Simulation summary

InCu2Hf in Fm-3m, No. 225 by PBEsol (remark: without LO-TO splitting) => highest phonon wavenumber at q = 0 (without LO–TO splitting) 175 1/cm
Ru3NbTi2 in P4/mmm, No. 123 by PET-OMAD-S (machine-learned potential) (remark: without LO-TO splitting) => highest phonon wavenumber at q = 0 (without LO–TO splitting) 338 1/cm
rock-salt HfN in Fm-3m, +2% uniaxial strain along [001] by PBEsol (remark: without LO-TO splitting) => highest phonon wavenumber at q = 0 (without LO–TO splitting) 510 1/cm
α-Ti in P63/mmc, -3.6% biaxial strain in the (0001) plane by PBEsol (remark: without LO-TO splitting) => highest phonon wavenumber at q = 0 (without LO–TO splitting) 220 1/cm
NaCl-type potassium iodide by LDA (remark: without LO-TO splitting) => highest phonon wavenumber at q = 0 (without LO–TO splitting) 116 1/cm; vs experimental value: KI (Fm-3m): highest zone-centre phonon = 101 cm⁻¹ (film, far-infrared transmission)
MgPdF6 in R-3, No. 148 by PBEsol (remark: without LO-TO splitting) => highest phonon wavenumber at q = 0 (without LO–TO splitting) 596 1/cm
AlRhLi2 in F-43m, No. 216, lattice fixed to that of Li2AgAl by PBEsol (remark: without LO-TO splitting) => highest phonon wavenumber at q = 0 (without LO–TO splitting) 387 1/cm
cubic double perovskite barium zinc tungstate by PBEsol (remark: without LO-TO splitting) => highest phonon wavenumber at q = 0 (without LO–TO splitting) 810 1/cm; vs experimental value: highest zone-centre phonon = 822 cm⁻¹ (powder, Raman)
anti-CdCl2-type cesium oxide, P = 1.5 GPa by PET-OMAD-S (machine-learned potential) (remark: without LO-TO splitting) => highest phonon wavenumber at q = 0 (without LO–TO splitting) 287 1/cm
CsCl-type LaHg in Pm-3m by PET-OMAD-S (machine-learned potential) (remark: without LO-TO splitting) => highest phonon wavenumber at q = 0 (without LO–TO splitting) 80 1/cm
YTlTe2 in R-3m, No. 166 by PBEsol (remark: without LO-TO splitting) => highest phonon wavenumber at q = 0 (without LO–TO splitting) 176 1/cm
Mo2Nb in P-3m1, No. 164 by PBEsol (remark: without LO-TO splitting) => highest phonon wavenumber at q = 0 (without LO–TO splitting) 239 1/cm
RuVWTa in F-43m, No. 216 by MACE-MPA-0 (machine-learned potential) (remark: without LO-TO splitting) => highest phonon wavenumber at q = 0 (without LO–TO splitting) 251 1/cm
hcp hafnium, P = 3 GPa by LDA (remark: without LO-TO splitting) => highest phonon wavenumber at q = 0 (without LO–TO splitting) 121 1/cm
TaRhRu2 in P4/mmm by r²SCAN (remark: without LO-TO splitting) => highest phonon wavenumber at q = 0 (without LO–TO splitting) 216 1/cm
zinc blende boron nitride, under biaxial strain of +1% in the (110) plane by PBEsol (remark: without LO-TO splitting) => highest phonon wavenumber at q = 0 (without LO–TO splitting) 1042 1/cm; vs experimental value: unstrained BN (zinc blende, F-43m): highest zone-centre phonon = 1055 cm⁻¹ (UV Raman)
Cu3Au-type Cu3Pd, under biaxial strain of +0.8% in the (001) plane by r²SCAN (remark: without LO-TO splitting) => highest phonon wavenumber at q = 0 (without LO–TO splitting) 242 1/cm
YTaO4 in I-4m2 by MACE-MPA-0 (machine-learned potential) (remark: without LO-TO splitting) => highest phonon wavenumber at q = 0 (without LO–TO splitting) 671 1/cm; vs experimental value: YTaO4 (M fergusonite (monoclinic)): highest zone-centre phonon = 825 cm⁻¹ (Raman-active modes only, Raman spectroscopy)
BeTe in F-43m, at 2 GPa by PET-OMAD-S (machine-learned potential) (remark: without LO-TO splitting) => highest phonon wavenumber at q = 0 (without LO–TO splitting) 490 1/cm; vs experimental value: BeTe (F-43m): highest zone-centre phonon = 461 cm⁻¹ (film, Raman scattering)
hexagonal diamond Si in P63/mmc, at 2 GPa by PBEsol (remark: without LO-TO splitting) => highest phonon wavenumber at q = 0 (without LO–TO splitting) 514 1/cm; vs experimental value: Si (4-layer polytype, P63/mmc) at ambient pressure: highest zone-centre phonon = 516 cm⁻¹ (powder, Raman at room temperature)
cadmium germanium nitride in R-3m, No. 166 by PET-MAD-S 1.6+D3(BJ) (machine-learned potential) (remark: without LO-TO splitting) => highest phonon wavenumber at q = 0 (without LO–TO splitting) 652 1/cm
B2 RuZr in Pm-3m, No. 221, under biaxial strain of +1.5% in the (001) plane by PET-MAD-S 1.6 (machine-learned potential) (remark: without LO-TO splitting) => highest phonon wavenumber at q = 0 (without LO–TO splitting) 161 1/cm
ZrSiO in P4/nmm by PBE (remark: without LO-TO splitting) => highest phonon wavenumber at q = 0 (without LO–TO splitting) 493 1/cm
rock-salt TaC in Fm-3m, +1% biaxial strain in the (001) plane by PBE (remark: without LO-TO splitting) => highest phonon wavenumber at q = 0 (without LO–TO splitting) 547 1/cm